NaMgF3 (Cmcm): calculated and measured properties

Bulk modulus. Experiment gives 54 GPa (powder, high-pressure XRD equation of state extrapolated to zero pressure). Calculations give 72 GPa with r2SCAN meta-GGA, 75 GPa with r²SCAN+rVV10 and 67 GPa with AFQMC on the volume (with the RPA's size correction and r²SCAN's curve).